First-principles data

According to HSE06, spinel ZnGa2O4 (Fd-3m) (temperature: 300, grain: 20) has a lattice thermal conductivity along c at 300 K by the Boltzmann equation in HSE06 of 23.34 W/(m K). When it is measured, the thermal conductivity is 22.13 W/(m K) (spinel, single crystal, 298 K).

At the HSE06 level, CaGaON (Pca21) (temperature: 300) shows a lattice thermal conductivity along c at 300 K by the Boltzmann equation in HSE06 of 10.64 W/(m K).

According to HSE06, Li2MgF4 (P4122) (temperature: 300) has a lattice thermal conductivity along c at 300 K by the Boltzmann equation in HSE06 of 3.99 W/(m K).

At the HSE06 level, AgIn3P2Te2 (P-4m2) (temperature: 300) shows a lattice thermal conductivity along c at 300 K by the Boltzmann equation in HSE06 of 1.61 W/(m K).

According to HSE06, Mg2ZnS3 (Cc) (temperature: 300) has a lattice thermal conductivity along c at 300 K by the Boltzmann equation in HSE06 of 13.71 W/(m K).

At the HSE06+D3 level, Sb2Te3 (R-3m) (temperature: 300) shows a lattice thermal conductivity along c at 300 K by the Boltzmann equation in HSE06 of 1.34 W/(m K). Experiment gives Sb2Te3 (R-3m) a thermal conductivity of 1 W/(m K) (along c, bulk, approximate).

According to HSE06, ordered ZnTe0.8S0.2 (Imm2) (temperature: 300) has a lattice thermal conductivity along c at 300 K by the Boltzmann equation in HSE06 of 7.91 W/(m K).

According to HSE06, SrPd3O6 (Cmmm) (temperature: 300) has a lattice thermal conductivity along c at 300 K by the Boltzmann equation in HSE06 of 52.39 W/(m K).

At the HSE06 level, CaNdYBeO5 (Pna21) (temperature: 300) shows a lattice thermal conductivity along c at 300 K by the Boltzmann equation in HSE06 of 3.91 W/(m K).

According to HSE06, NaSb3O4Br2 (Amm2) (temperature: 300) has a lattice thermal conductivity along c at 300 K by the Boltzmann equation in HSE06 of 0.79 W/(m K).

According to HSE06, löllingite-type RuAs2 (temperature: 300) has a lattice thermal conductivity along c at 300 K by the Boltzmann equation in HSE06 of 48.54 W/(m K). Experimentally, it has a thermal conductivity of 16 W/(m K) (polycrystal, 295 K, laser flash).

According to HSE06, Cu2HgSiTe2Se2 (Fmm2) (temperature: 300) has a lattice thermal conductivity along c at 300 K by the Boltzmann equation in HSE06 of 0.73 W/(m K).

At the HSE06 level, Sc3AlO6 (Cmc21) (temperature: 300) shows a lattice thermal conductivity along c at 300 K by the Boltzmann equation in HSE06 of 4.82 W/(m K).

At the HSE06 level, scheelite-type CaMoO4 (I41/a) (temperature: 300) shows a lattice thermal conductivity along c at 300 K by the Boltzmann equation in HSE06 of 2.67 W/(m K). In the lab, it shows a thermal conductivity of 3.8 W/(m K) (tetragonal, along c, 300 K).

At the HSE06 level, Ag2HgSiTe2Se2 (C2) (temperature: 300) shows a lattice thermal conductivity along c at 300 K by the Boltzmann equation in HSE06 of 0.50 W/(m K).

According to HSE06, Ti(CO3)2 (Pa-3) (temperature: 300) has a lattice thermal conductivity along c at 300 K by the Boltzmann equation in HSE06 of 1.40 W/(m K).

At the HSE06 level, CaV2O6 (C2/m) (temperature: 300) shows a lattice thermal conductivity along c at 300 K by the Boltzmann equation in HSE06 of 3.00 W/(m K).

At the HSE06 level, NaCl-type SrO (temperature: 300) shows a lattice thermal conductivity along c at 300 K by the Boltzmann equation in HSE06 of 11.64 W/(m K). When SrO (Fm-3m) is measured, the thermal conductivity is 10 W/(m K) (ceramic, 298 K).

At the HSE06 level, Ba2CaWO6 (I4/m) (temperature: 300) shows a lattice thermal conductivity along c at 300 K by the Boltzmann equation in HSE06 of 1.43 W/(m K).

At the HSE06 level, double perovskite Sr2ScSbO6 (P21/c) (temperature: 300) shows a lattice thermal conductivity along c at 300 K by the Boltzmann equation in HSE06 of 3.53 W/(m K).

According to HSE06, SrMg2F6 (P-31m) (temperature: 300) has a lattice thermal conductivity along c at 300 K by the Boltzmann equation in HSE06 of 4.46 W/(m K).

At the HSE06 level, Ag2ZnSiTe4 (I-4) (temperature: 300) shows a lattice thermal conductivity along c at 300 K by the Boltzmann equation in HSE06 of 1.38 W/(m K).

At the HSE06 level, CuCdAlTe3 (Cm) (temperature: 300) shows a lattice thermal conductivity along c at 300 K by the Boltzmann equation in HSE06 of 4.87 W/(m K).

At the HSE06+D3 level, chalcopyrite AgAlS2 (I-42d) (temperature: 300) shows a lattice thermal conductivity along c at 300 K by the Boltzmann equation in HSE06 of 1.21 W/(m K).